* potassium gold carbide (KAuC2) [P4/mmm]: r2SCAN Pugh's ductility index (B/G) 2.08, longitudinal wave velocity 3.78 km/s, transverse speed of sound 2.05 km/s, mean sound speed 2.29 km/s, Debye temperature 238 K, κ_L,min 0.53 W/(m·K)
* BaSeS2 [C2/c]: r²SCAN+rVV10 Pugh's ductility index (B/G) 1.69, longitudinal wave velocity 2.92 km/s, transverse speed of sound 1.68 km/s, mean sound speed 1.86 km/s, Debye temperature 183 K, κ_L,min 0.38 W/(m·K)
* Ti2Ta4Nb [P-1]: r2SCAN (remark: metallic, and in good metals electrons carry most of the heat) Pugh's ductility index (B/G) 3.43, longitudinal wave velocity 4.38 km/s, transverse speed of sound 2.01 km/s, mean sound speed 2.26 km/s, Debye temperature 258 K, κ_L,min 0.69 W/(m·K)
* beta-BeO: r2SCAN Pugh's ductility index (B/G) 1.52, longitudinal wave velocity 11.7 km/s, transverse speed of sound 6.92 km/s, mean sound speed 7.67 km/s, Debye temperature 1187 K, κ_L,min 3.8 W/(m·K) [measured: BeO (P63mc): longitudinal speed of sound = 11636 m/s (ceramic, 99.5% pure, density 2.86 g/cm3, goniometric acoustic velocity), transverse speed of sound = 7.41 km/s (298 K), Debye temperature = 1173 K (approximate)]
* titanium vanadium gallium nitride (TiVGaN) [P-3m1]: r2SCAN (remark: metallic, and in good metals electrons carry most of the heat) Pugh's ductility index (B/G) 1.50, longitudinal wave velocity 7.45 km/s, transverse speed of sound 4.43 km/s, mean sound speed 4.90 km/s, Debye temperature 634 K, κ_L,min 1.7 W/(m·K)
* CCl2F2 [Fdd2]: r²SCAN+rVV10 Pugh's ductility index (B/G) 2.64, longitudinal wave velocity 2.53 km/s, transverse speed of sound 1.27 km/s, mean sound speed 1.42 km/s, Debye temperature 160 K, κ_L,min 0.40 W/(m·K)
* SmPd2Ga intermetallic [Pnma]: r2SCAN (remark: metallic, and in good metals electrons carry most of the heat) Pugh's ductility index (B/G) 3.20, longitudinal wave velocity 4.09 km/s, transverse speed of sound 1.92 km/s, mean sound speed 2.16 km/s, Debye temperature 243 K, κ_L,min 0.63 W/(m·K)
* SrIrAuGa2 [P4/nmm]: r2SCAN (remark: metallic, and in good metals electrons carry most of the heat) Pugh's ductility index (B/G) 4.73, longitudinal wave velocity 3.56 km/s, transverse speed of sound 1.44 km/s, mean sound speed 1.64 km/s, Debye temperature 179 K, κ_L,min 0.48 W/(m·K)
* Hf2Fe2Si2C [C2/m]: r2SCAN (remark: metallic, and in good metals electrons carry most of the heat) Pugh's ductility index (B/G) 1.42, longitudinal wave velocity 5.79 km/s, transverse speed of sound 3.49 km/s, mean sound speed 3.86 km/s, Debye temperature 486 K, κ_L,min 1.3 W/(m·K)
* AuLaBaSe2S [Cmcm]: r²SCAN+rVV10 Pugh's ductility index (B/G) 1.86, longitudinal wave velocity 3.66 km/s, transverse speed of sound 2.05 km/s, mean sound speed 2.28 km/s, Debye temperature 226 K, κ_L,min 0.48 W/(m·K)
* lanthanum yttrium rhodium arsenide (La2YRh4As3) [P-4m2]: r2SCAN (remark: metallic, and in good metals electrons carry most of the heat) Pugh's ductility index (B/G) 3.52, longitudinal wave velocity 4.48 km/s, transverse speed of sound 2.03 km/s, mean sound speed 2.29 km/s, Debye temperature 253 K, κ_L,min 0.65 W/(m·K)
* lanthanum rhodium fluoride (LaRhF7) [P2_1/c]: r2SCAN Pugh's ductility index (B/G) 1.71, longitudinal wave velocity 3.97 km/s, transverse speed of sound 2.28 km/s, mean sound speed 2.53 km/s, Debye temperature 301 K, κ_L,min 0.76 W/(m·K)
* CaYZnIn intermetallic [P4mm]: r2SCAN (remark: metallic, and in good metals electrons carry most of the heat) Pugh's ductility index (B/G) 1.57, longitudinal wave velocity 4.21 km/s, transverse speed of sound 2.47 km/s, mean sound speed 2.74 km/s, Debye temperature 277 K, κ_L,min 0.59 W/(m·K)
* Fe2Ca3O5Cl2 [I4/mmm]: r²SCAN+U+rVV10 Pugh's ductility index (B/G) 1.90, longitudinal wave velocity 6.24 km/s, transverse speed of sound 3.47 km/s, mean sound speed 3.87 km/s, Debye temperature 476 K, κ_L,min 1.3 W/(m·K)
* Y6AgGa2 [Immm]: r2SCAN (remark: metallic, and in good metals electrons carry most of the heat) Pugh's ductility index (B/G) 1.55, longitudinal wave velocity 4.42 km/s, transverse speed of sound 2.60 km/s, mean sound speed 2.89 km/s, Debye temperature 286 K, κ_L,min 0.59 W/(m·K)
* strontium gallium silicide (SrGaSi) [P6_3/mmc]: r2SCAN (remark: metallic, and in good metals electrons carry most of the heat) Pugh's ductility index (B/G) 1.27, longitudinal wave velocity 5.24 km/s, transverse speed of sound 3.25 km/s, mean sound speed 3.58 km/s, Debye temperature 370 K, κ_L,min 0.79 W/(m·K)
* MgInGaS4 [I-4]: r2SCAN Pugh's ductility index (B/G) 1.87, longitudinal wave velocity 4.42 km/s, transverse speed of sound 2.47 km/s, mean sound speed 2.75 km/s, Debye temperature 285 K, κ_L,min 0.63 W/(m·K)
* Ta4Nb4Mo3 intermetallic [C2/m]: r2SCAN (remark: metallic, and in good metals electrons carry most of the heat) Pugh's ductility index (B/G) 3.93, longitudinal wave velocity 4.79 km/s, transverse speed of sound 2.09 km/s, mean sound speed 2.36 km/s, Debye temperature 271 K, κ_L,min 0.75 W/(m·K)
* PbNa2P2O7 [P-1]: r2SCAN Pugh's ductility index (B/G) 1.90, longitudinal wave velocity 4.02 km/s, transverse speed of sound 2.24 km/s, mean sound speed 2.49 km/s, Debye temperature 314 K, κ_L,min 0.85 W/(m·K)
* rubidium sodium mercury fluoride (RbNaHgF6) [P312]: r2SCAN Pugh's ductility index (B/G) 2.84, longitudinal wave velocity 2.82 km/s, transverse speed of sound 1.38 km/s, mean sound speed 1.55 km/s, Debye temperature 172 K, κ_L,min 0.43 W/(m·K)
* C10H8N2O8 [P21/c]: r²SCAN+rVV10 Pugh's ductility index (B/G) 2.60, longitudinal wave velocity 4.48 km/s, transverse speed of sound 2.26 km/s, mean sound speed 2.53 km/s, Debye temperature 360 K, κ_L,min 1.1 W/(m·K)
* FeCoAl2 intermetallic [P4/mmm]: r2SCAN (remark: metallic, and in good metals electrons carry most of the heat) Pugh's ductility index (B/G) 1.44, longitudinal wave velocity 7.10 km/s, transverse speed of sound 4.27 km/s, mean sound speed 4.72 km/s, Debye temperature 615 K, κ_L,min 1.7 W/(m·K)
* MnFe3Co4 [P4/mmm]: r2SCAN (remark: metallic, and in good metals electrons carry most of the heat) Pugh's ductility index (B/G) 1.62, longitudinal wave velocity 6.69 km/s, transverse speed of sound 3.89 km/s, mean sound speed 4.32 km/s, Debye temperature 570 K, κ_L,min 1.6 W/(m·K)
* Sr2N2F [C2/c]: r2SCAN Pugh's ductility index (B/G) 1.98, longitudinal wave velocity 4.78 km/s, transverse speed of sound 2.63 km/s, mean sound speed 2.93 km/s, Debye temperature 333 K, κ_L,min 0.81 W/(m·K)
* YAg4Al [F-43m]: r2SCAN (remark: metallic, and in good metals electrons carry most of the heat) Pugh's ductility index (B/G) 2.48, longitudinal wave velocity 4.35 km/s, transverse speed of sound 2.23 km/s, mean sound speed 2.50 km/s, Debye temperature 277 K, κ_L,min 0.68 W/(m·K)
* Zr5Rh4Cu intermetallic [P4/mmm]: r2SCAN (remark: metallic, and in good metals electrons carry most of the heat) Pugh's ductility index (B/G) 4.62, longitudinal wave velocity 4.90 km/s, transverse speed of sound 2.01 km/s, mean sound speed 2.27 km/s, Debye temperature 260 K, κ_L,min 0.73 W/(m·K)
* strontium aluminum germanide (SrAlGe3) [I4mm]: r2SCAN (remark: metallic, and in good metals electrons carry most of the heat) Pugh's ductility index (B/G) 2.85, longitudinal wave velocity 4.30 km/s, transverse speed of sound 2.10 km/s, mean sound speed 2.36 km/s, Debye temperature 250 K, κ_L,min 0.60 W/(m·K)
* lanthanum tin oxide (La5Sn3O) [P6_3/mcm]: r2SCAN (remark: metallic, and in good metals electrons carry most of the heat) Pugh's ductility index (B/G) 1.77, longitudinal wave velocity 4.00 km/s, transverse speed of sound 2.27 km/s, mean sound speed 2.53 km/s, Debye temperature 244 K, κ_L,min 0.50 W/(m·K)
* magnesium oxide (MgO) [Ibam]: r2SCAN Pugh's ductility index (B/G) 1.93, longitudinal wave velocity 8.56 km/s, transverse speed of sound 4.73 km/s, mean sound speed 5.27 km/s, Debye temperature 700 K, κ_L,min 2.0 W/(m·K) [measured: MgO (Fm-3m): longitudinal speed of sound = 9.65 km/s (295 K, Voigt-Reuss-Hill average of measured elastic constants), Debye temperature = 942 K (298 K, from elastic constants, sound velocities); MgO (periclase, Fm-3m): transverse speed of sound = 6.01 km/s]
* Dy6Ni2Ga intermetallic [Immm]: r2SCAN (remark: metallic, and in good metals electrons carry most of the heat) Pugh's ductility index (B/G) 2.48, longitudinal wave velocity 3.27 km/s, transverse speed of sound 1.67 km/s, mean sound speed 1.87 km/s, Debye temperature 193 K, κ_L,min 0.44 W/(m·K)
* AgAlSi2O6 [C2/c]: r2SCAN Pugh's ductility index (B/G) 2.63, longitudinal wave velocity 4.79 km/s, transverse speed of sound 2.41 km/s, mean sound speed 2.70 km/s, Debye temperature 341 K, κ_L,min 0.96 W/(m·K)
* kappa-CoW4Hf9: r2SCAN (remark: metallic, and in good metals electrons carry most of the heat) Pugh's ductility index (B/G) 2.53, longitudinal wave velocity 4.02 km/s, transverse speed of sound 2.04 km/s, mean sound speed 2.29 km/s, Debye temperature 253 K, κ_L,min 0.62 W/(m·K)